Computed values

At the TASK level, a neutral Pb monovacancy in PbHfO3 (lead hafnate) in No. 160 (cell size N_atoms = 35) shows a calculated widest gap near the Fermi level of 5.086 eV and a calculated gap between filled and empty levels of 0.000 eV. In experiments on undoped PbHfO3 (perovskite, Pbam), the band gap is 3.4 eV (optical measurement). According to DFT-HSE06, a substitutional Se impurity at the S site in InAgGeS4 in No. 82 (1 of 20 replaced) has a calculated widest gap near the Fermi level of 2.640 eV and a calculated gap between filled and empty levels of 2.640 eV.